Simulation summary

Crystal	Symmetry	Functional	Cell volume per atom [A^3/atom]	experimental value
Na$_2$Ga$_2$GeS$_6$	Fdd2	HSEsol	23	volume = 23.31 Å³/atom (293 K, diffraction)